Computed values

Within RPBE, Cs2HfTiBr6 (No. 164) is found to have a ΔH_f of -1.63 eV per atom.
InGaO3 (No. 12) was studied in WC (remark: doubtful: it includes the strain energy of another functional's geometry), where its ΔH_f equals -1.68 eV per atom.
Ga2NP (P3m1) was studied in DFT-LDA, where its ΔH_f equals -0.35 eV per atom.
In3Cu5O4 (C2/m) was studied in r²SCAN (remark: doubtful: it includes the strain energy of another functional's geometry), where its ΔH_f equals -0.54 eV per atom.
Within MACE-MPA-0 (machine-learned potential), CuSbS2 (Pnma) (remark: doubtful: it includes the strain energy of another functional's geometry) is found to have a ΔH_f of -0.24 eV per atom. Experiment gives it a formation enthalpy of -126.9 kJ/mol (powder, 298 K, EMF with a Cu+ solid electrolyte).
Within GGA-PBE, Lu3Fe11C4 (No. 191) is found to have a ΔH_f of -0.15 eV per atom.
SnSiO4 (Cmmm) was studied in GGA-PBE, where its ΔH_f equals -1.99 eV per atom.
Within GGA-PBE, ordered Mg0.125Zn0.875O (No. 156) is found to have a ΔH_f of -1.59 eV per atom.
Ru3Ir (No. 25) was studied in GGA-PBE, where its ΔH_f equals -0.05 eV per atom.
Within PET-OMAD-S (machine-learned potential), PbSnAs2 (R3m) (remark: doubtful: it includes the strain energy of another functional's geometry) is found to have a ΔH_f of 0.06 eV per atom.
Within GGA-PBEsol, Cd2AsCl (No. 156) is found to have a ΔH_f of -0.33 eV per atom.
Within GGA-PBE, K2HfMoO6 (No. 123) is found to have a ΔH_f of -2.46 eV per atom.
Within MACE-MPA-0+D3(BJ) (machine-learned potential), GaSe (No. 187) is found to have a ΔH_f of -0.60 eV per atom. Experimentally, GaSe (P-6m2) has a formation enthalpy of -159 kJ/mol, or -0.824 eV/atom (298 K).
Within DFT-LDA, MgZnO2 (Cm) is found to have a ΔH_f of -2.36 eV per atom.
CoIrAl5 (Cm) was studied in r²SCAN (remark: doubtful: it includes the strain energy of another functional's geometry), where its ΔH_f equals -0.34 eV per atom.
ordered Sc0.5Ga0.5N (No. 166) was studied in PET-OMAD-S+D3(BJ) (machine-learned potential), where its ΔH_f equals -1.24 eV per atom.
Within r²SCAN, AlB2-type TiB2 (P6/mmm) is found to have a ΔH_f of -1.10 eV per atom. As measured, TiB2 (P6/mmm) has a formation enthalpy of -70 kcal/mol (hexagonal).
Within SevenNet-0 (machine-learned potential), Zr10Al3P3 (P-62m) is found to have a ΔH_f of -0.75 eV per atom.
CaGe2 (No. 139) was studied in DFT-LDA (remark: doubtful: it includes the strain energy of another functional's geometry), where its ΔH_f equals -0.38 eV per atom.
Within r²SCAN, YLuTa2O8 (No. 5) is found to have a ΔH_f of -3.57 eV per atom.
Within DFT-LDA, Y2Ru2GeSi (No. 31) (remark: doubtful: it includes the strain energy of another functional's geometry) is found to have a ΔH_f of -0.79 eV per atom.
CsYF4 (R-3m) was studied in r²SCAN (remark: doubtful: it includes the strain energy of another functional's geometry), where its ΔH_f equals -3.95 eV per atom.
Au3Al (No. 221) was studied in GGA-PBEsol, where its ΔH_f equals -0.22 eV per atom.
LuCr4Cd8 (No. 139) was studied in GGA-PBE, where its ΔH_f equals 0.23 eV per atom.
ordered InTe0.5Se0.5 (No. 8) (Cm order with 41% unlike pairs) was studied in PBE+D3(BJ), where its ΔH_f equals -0.36 eV per atom.
Within DFT-LDA, In3GaAl2P6 (No. 156) is found to have a ΔH_f of -0.36 eV per atom.
BaLaLi10 (No. 47) was studied in PET-MAD-S 1.6 (machine-learned potential) (remark: doubtful: it relaxed to a cell whose proportions differ from the given one's by over 8%), where its ΔH_f equals 0.08 eV per atom.
SiGe2 (No. 164) was studied in LAK, where its ΔH_f equals 0.03 eV per atom.
Pb2TiSiO6 (No. 225) was studied in MACE-MPA-0 (machine-learned potential), where its ΔH_f equals -2.22 eV per atom.
HgZnSeTe (No. 160) was studied in DFT-LDA, where its ΔH_f equals -0.34 eV per atom.
Ba2LaCu3O7 (No. 47) was studied in DFT-LDA (remark: doubtful: it includes the strain energy of another functional's geometry), where its ΔH_f equals -2.11 eV per atom.
Within GGA-PBEsol, GeSi4C4Sn (No. 156) (remark: doubtful: it includes the strain energy of another functional's geometry) is found to have a ΔH_f of 0.28 eV per atom.